Within an optimally tuned hybrid with spin-orbit coupling, 4H-stannic sulfide is found to have a calculated band gap of 2.13 eV. In experiments on SnS2 (P63mc), the band gap is 2.22 eV (4-layer polytype, optical absorption). BaLu2O4 [Pnma, orthorhombic] was studied in HSE06, where its calculated band gap equals 4.70 eV. Within PBEsol, NdNiSiN [P4/nmm, tetragonal] (remark: 4f levels left out) is found to have a calculated band gap of 0.00 eV. Within r2SCAN, holmium nickel oxide perovskite [Pnma, orthorhombic] (remark: 4f levels left out) is found to have a calculated band gap of 0.00 eV.